DFT results

Calculations on BaAlSiH (P3m1) (-2.4% uniaxial strain along [0001], other dimensions held) with GW (G0W0 from PBE) yield a calculated Eg of 1.0 eV. Calculations on Li8SeS3 (Pm-3m, no. 221) with HSE06+D3(BJ) yield a calculated Eg of 4.0 eV. Calculations on GaAlN2 (P3m1) (+3% biaxial strain in the (0001) plane, other dimensions held) with GW (G0W0 from PBE) yield a calculated Eg of 3.8 eV. With DFT (PBEsol), we obtain for rock-salt HfN (Fm-3m, no. 225) (+1% uniaxial strain along [001]) a calculated Eg of 0.0 eV. When unstrained HfN (Fm-3m) is measured, the band gap is 0 eV (a metal, no gap). Calculations on Cr3Si-type Mo3Al (at 3 GPa) with DFT (PBEsol) yield a calculated Eg of 0.0 eV. Measurements on Mo3Al (A15, Pm-3n) at ambient pressure find a band gap of 0 eV (a metal, no gap). With PBE0@PBE, we obtain for ZrSiC2 (R3m, no. 160) (at 20 GPa) a calculated Eg of 2.3 eV. With DFT (PBEsol), we obtain for cubic SrF2 a calculated Eg of 6.8 eV. Calculations on Mg2SeS (P4/mmm, no. 123) with HSE06 hybrid DFT yield a calculated Eg of 3.1 eV. Calculations on wurtzite ZnO (P6_3mc, no. 186) (+2.25% biaxial strain in the (0001) plane) with GW (G0W0 from PBE) yield a calculated Eg of 1.9 eV. In experiments on unstrained ZnO (P63mc), the band gap is 3.37 eV (300 K). With GLLB-SC, we obtain for InAlP2 (P-4m2) (+2.4% biaxial strain in the (100) plane, other dimensions held) a calculated Eg of 2.5 eV. Measurements on Al0.5In0.5P (alloy, F-43m) find a smallest direct gap of 2.69 eV (film, 5 K). Calculations on wurtzite AlN (at 5 GPa) with GW (G0W0 from PBE) yield a calculated Eg of 6.0 eV. In the lab, AlN (P63mc) at ambient pressure shows a band gap of 6.02 eV. With PBE0@PBE, we obtain for c-BAs (+1.2% biaxial strain in the (110) plane) a calculated Eg of 2.3 eV. Experimentally, unstrained BAs (zincblende, F-43m) has a band gap of 1.83 eV (single crystal, UV-Vis transmission). With MS2, we obtain for BN (F-43m) (at 20 GPa) a calculated Eg of 5.0 eV. Experimentally, BN (zincblende, F-43m) at ambient pressure has a band gap of 6.4 eV (300 K, indirect). With HSE06@PBE, we obtain for rock-salt RbBr (Fm-3m, no. 225) (at 4.5 GPa) a calculated Eg of 6.0 eV. Experimentally, RbBr (Fm-3m) at ambient pressure has a band gap of 7.7 eV (single crystal). Calculations on cubic ZnS (-1% biaxial strain in the (001) plane) with DFT (PBEsol) yield a calculated Eg of 2.1 eV. As measured, unstrained ZnS (zincblende, F-43m) has a band gap of 3.66 eV (300 K, direct). With revPBE, we obtain for GaInN2 (R-3m, no. 166) a calculated Eg of 0.4 eV. Experiment gives In0.5Ga0.5N (alloy, wurtzite, P63mc) a band gap of 1.75 eV (film, 295 K, optical absorption).